tetragonal Mg₂CuTi (P4/mmm), at p = 16 GPa | DFT (PBEsol) | average DOS within approximately ±0.2 eV of the Fermi level 0.899 states/eV per atom | average v_F 3.298 10⁵ m/s
cubic CrN (chromium mononitride) (Fm-3m), keeping the NbN lattice | DFT (LDA) | average DOS within approximately ±0.2 eV of the Fermi level 1.154 states/eV per atom | spin polarisation near the Fermi level 75.98 % | maximum atom-resolved spin moment 2.383 Bohr magnetons [experiment: unstrained CrN (Fm-3m): ordered moment 2.4 μB (for Cr, in the orthorhombic phase below the Néel point, by neutron diffraction)]
trigonal In₂GaSe₂S₂ (P3m1) | r2SCAN+D3(BJ) | average DOS within approximately ±0.2 eV of the Fermi level 0.430 states/eV per atom
hexagonal Pt₂Si (diplatinum silicide) (P6₃/mmc), at p = 3 GPa | DFT (PBE) | average DOS within approximately ±0.2 eV of the Fermi level 0.416 states/eV per atom
hexagonal Ag₃Cd (P6₃/mmc) | DFT (PBE) | average DOS within approximately ±0.2 eV of the Fermi level 0.225 states/eV per atom
Pd (palladium) | DFT (LDA) | average DOS within approximately ±0.2 eV of the Fermi level 2.069 states/eV per atom | average v_F 3.047 10⁵ m/s | shear modulus (VRH average) 60.46 GPa | Young's modulus (Voigt–Reuss–Hill average) 166.6 GPa | C11 273.9 GPa | C12 204.1 GPa [experiment: shear modulus 44 GPa (fcc), Young's modulus 112 GPa (in tension), C11 222.13 GPa (single crystal, 293 K, ultrasonic), C12 176.04 GPa (fcc, single crystal, 300 K, adiabatic)]
hexagonal SrNi₂Ag₃ (P6/mmm), (0001) plane strained biaxially by -1% | DFT (PBEsol) (remark: doubtful) | average DOS within approximately ±0.2 eV of the Fermi level 0.542 states/eV per atom
hexagonal ScVSe₂Te₂ (P-6m2) | PBE+D3(BJ) | average DOS within approximately ±0.2 eV of the Fermi level 0.529 states/eV per atom | spin polarisation near the Fermi level -30.93 % | maximum atom-resolved spin moment 0.844 Bohr magnetons
trigonal HfTiCN (P3m1), keeping the HfZrCN lattice | PBE+SOC | average DOS within approximately ±0.2 eV of the Fermi level 0.445 states/eV per atom | average v_F 3.587 10⁵ m/s
tetragonal CuTlO₂ (P4/mmm), at p = 12 GPa | revTPSS | average DOS within approximately ±0.2 eV of the Fermi level 0.311 states/eV per atom | average v_F 5.637 10⁵ m/s
ScTi3C4 (Cmmm), on the lattice of ScTi3N4 | revPBE | average DOS within approximately ±0.2 eV of the Fermi level 0.248 states/eV per atom
hexagonal TiZrN₂ (P-6m2) | LAK | average DOS within approximately ±0.2 eV of the Fermi level 0.293 states/eV per atom
VAl (P-6m2) | WC | average DOS within approximately ±0.2 eV of the Fermi level 0.697 states/eV per atom | average v_F 3.609 10⁵ m/s
YTaCu2Si4 (P4mm), +2.4% biaxial strain in the (110) plane | DFT (PBE) | average DOS within approximately ±0.2 eV of the Fermi level 0.278 states/eV per atom | energy relative to the unstrained structure 13.71 meV/atom | direction-averaged in-plane stress σ_ip (positive for tension) 5.447 GPa
tetragonal Ni₃Cu (I4/mmm) | DFT (PBEsol) | average DOS within approximately ±0.2 eV of the Fermi level 1.291 states/eV per atom | average v_F 2.095 10⁵ m/s | spin polarisation near the Fermi level -69.05 % | maximum atom-resolved spin moment 0.582 Bohr magnetons
α-nickel monosulfide, +2% biaxial strain in (0001), no Poisson relaxation | RPBE | average DOS within approximately ±0.2 eV of the Fermi level 0.760 states/eV per atom | average v_F 3.289 10⁵ m/s | energy relative to the unstrained structure 10.40 meV/atom | direction-averaged in-plane stress σ_ip (positive for tension) 5.684 GPa
trigonal InVS₂Se₂ (P3m1) | PBE+D3(BJ) | average DOS within approximately ±0.2 eV of the Fermi level 0.584 states/eV per atom | spin polarisation near the Fermi level -24.55 % | maximum atom-resolved spin moment 0.777 Bohr magnetons
orthorhombic VSnO₄ (Cmmm), sheared by +1.2% between the [100] and [001] axes | DFT (PBEsol) | average DOS within approximately ±0.2 eV of the Fermi level 0.316 states/eV per atom | spin polarisation near the Fermi level 99.99 % | maximum atom-resolved spin moment 1.000 Bohr magnetons | energy relative to the unstrained structure 0.682 meV/atom | shearing stress 1.648 GPa
tetragonal LuNi₂B₂C (lutetium nickel borocarbide) (I4/mmm), (001) plane strained biaxially by +3% | LAK | average DOS within approximately ±0.2 eV of the Fermi level 0.426 states/eV per atom
orthorhombic CdZrNi₂In (Cmmm), uniaxial [001] strain of +1% | DFT (PBEsol) | average DOS within approximately ±0.2 eV of the Fermi level 0.616 states/eV per atom
cubic PbGe (F-43m), uniaxial ε_[111] = +1.6%, ε_⊥ = 0 | r2SCAN+rVV10 | average DOS within approximately ±0.2 eV of the Fermi level 0.147 states/eV per atom | energy relative to the unstrained structure 2.076 meV/atom | σ (uniaxial, tension positive) 1.321 GPa
hexagonal ZnSnN₂ (zinc tin nitride) (P-6m2) | vdW-DF-cx | average DOS within approximately ±0.2 eV of the Fermi level 0.263 states/eV per atom
trigonal TaVCN (P3m1), (10-10) plane strained biaxially by +3% | DFT (PBEsol) | average DOS within approximately ±0.2 eV of the Fermi level 0.712 states/eV per atom | average v_F 2.705 10⁵ m/s | energy relative to the unstrained structure 37.44 meV/atom | direction-averaged in-plane stress σ_ip (positive for tension) 19.37 GPa
A15 Ta₃Sn, +2.4% biaxial strain in (001), no Poisson relaxation | DFT (r2SCAN) | average DOS within approximately ±0.2 eV of the Fermi level 1.007 states/eV per atom
tetragonal MgZrOs₂C₄ (P4mm) | PW91 | average DOS within approximately ±0.2 eV of the Fermi level 0.520 states/eV per atom
tetragonal TaSiC₂ (P-4m2) | PBE+SOC | average DOS within approximately ±0.2 eV of the Fermi level 0.545 states/eV per atom | average v_F 3.729 10⁵ m/s
hexagonal ScTaC₂ (P6₃/mmc), (11-20) plane strained biaxially by +1% | DFT (PBE) | average DOS within approximately ±0.2 eV of the Fermi level 0.160 states/eV per atom | energy relative to the unstrained structure 3.306 meV/atom | direction-averaged in-plane stress σ_ip (positive for tension) 4.571 GPa
TaNb2C3 (Immm) | DFT (LDA) | average DOS within approximately ±0.2 eV of the Fermi level 0.338 states/eV per atom
rhombohedral Cs₂Ba₃Sr₃ (R3m), uniaxial [0001] strain of +2% | PBE+D4 | average DOS within approximately ±0.2 eV of the Fermi level 1.640 states/eV per atom
hcp Ag (P63/mmc) | DFT (PBEsol) | average DOS within approximately ±0.2 eV of the Fermi level 0.280 states/eV per atom | average v_F 13.34 10⁵ m/s
tetragonal Eu₂CuO₄ (I4/mmm) | PW91 | average DOS within approximately ±0.2 eV of the Fermi level 1.026 states/eV per atom | spin polarisation near the Fermi level 91.16 % | maximum atom-resolved spin moment 6.081 Bohr magnetons
B2 CoGa (Pm-3m) | DFT (r2SCAN) | average DOS within approximately ±0.2 eV of the Fermi level 0.631 states/eV per atom | average v_F 2.635 10⁵ m/s